compound & space group & system & method & remark & result & experiment \\
\hline
hexagonal U$_2$Ni$_3$Al & P6$_3$/mmc & under uniaxial strain of +0.8% in the [11-20] direction & DFT-r2SCAN & doubtful & cell volume per atom 15.2 Å3/atom & - \\
monoclinic Ba$_3$Cu$_6$SiGe$_2$ & C2/m & +2.25% isotropic strain within the (001) plane & HSE12 & - & mean density of states in a window of roughly ±0.4 eV centred on E$_F$ 0.253 states/eV per atom; average of the two in-plane principal stresses (tension taken as positive) 2.930 GPa & - \\
monoclinic TaMo$_3$S$_4$Te$_4$ & Pm & - & r2SCAN+rVV10 & - & mean density of states in a window of roughly ±0.4 eV centred on E$_F$ 0.287 states/eV per atom & - \\
triclinic ordered LiIn$_{0.5}$Al$_{0.5}$Se$_{0.75}$S$_{1.25}$ & P1 & +1% (100) biaxial strain, out-of-plane dimension fixed & DFT-PBEsol & - & avg. NN distance r$_{NN}$ 2.365 angstrom; smallest first-neighbour distance of aluminum 2.263 angstrom; d$_{max}$ from Al to its first coordination shell 2.407 angstrom & - \\
rhombohedral cobalt metastannate (CoSnO$_3$) & R-3 & under uniaxial strain of -3% in the [0001] direction & DFT-PBEsol & - & theoretical electronic band gap 0.00 eV & - \\
trigonal HfSnSe$_4$ & P-3m1 & +2% (0001) biaxial strain, out-of-plane dimension fixed & rev-vdW-DF2 & - & lowest optical-branch frequency at the BZ center (negative for an imaginary mode) 18.80 cm-1 & - \\
La5AgSe8 & I-4 & - & DFT-HSE06 & - & effective mass of electrons 0.64 m0 & - \\
monoclinic Hf$_2$Ag$_2$ZnF$_{14}$ & C2/m & at 5 GPa & DFT-r2SCAN & doubtful & orientationally averaged effective hole mass (harmonic average) 2.227 m0 & - \\
monoclinic Ta$_2$Si$_3$ & C2/m & lattice fixed to that of Ta$_2$Al$_3$ & optB88-vdW & - & theoretical electronic band gap 0.00 eV & - \\
molybdenum trioxide-II & P2$_1$/m & uniaxial [100] strain of +3%, laterally clamped & M08-SO & - & theoretical electronic band gap 6.94 eV & unstrained MoO3 (orthorhombic alpha-MoO3, Pnma): band gap 3.2 eV \\
triclinic C$_{26}$H$_{18}$Se$_2$ & P-1 & at 1 GPa & HSE06+D3(BJ) & doubtful & effective mass of electrons 6.67 m0 & - \\
cubic BaYPt$_4$ & F-43m & - & DFT-r2SCAN & - & cell volume per atom 19.9 Å3/atom & - \\
NiAs-type aluminum arsenide & - & +1% isotropic strain within the (0001) plane & GFN1-xTB (tight binding) & doubtful: it relaxed to a cell whose proportions differ from the given one's by over 8% & energy difference ΔE with respect to the unstrained lattice 1.318 meV/atom; average of the two in-plane principal stresses (tension taken as positive) 1.480 GPa & - \\
tetragonal HfTiMoCo & P4mm & - & TASK & - & mean density of states in a window of roughly ±0.2 eV centred on E$_F$ 0.735 states/eV per atom; avg. Fermi velocity v$_F$ 3.996 10⁵ m/s; spin polarization near the Fermi level 0.16 % & - \\
orthorhombic TaMoN$_2$ & Pmma & - & DFT-PBEsol & - & lowest optical-branch frequency at the BZ center (negative for an imaginary mode) 138.2 cm-1 & - \\
orthorhombic Ti$_5$C$_2$N$_3$ & Immm & +1.5% isotropic strain within the (001) plane & DFT-r2SCAN & - & lattice parameter a 3.065 angstrom; unit cell dimension b 4.332 angstrom; c lattice constant 14.99 angstrom; mass per unit volume 5.095 g/cm3; avg. NN distance r$_{NN}$ 2.129 angstrom; smallest first-neighbour distance of titanium 2.118 angstrom & - \\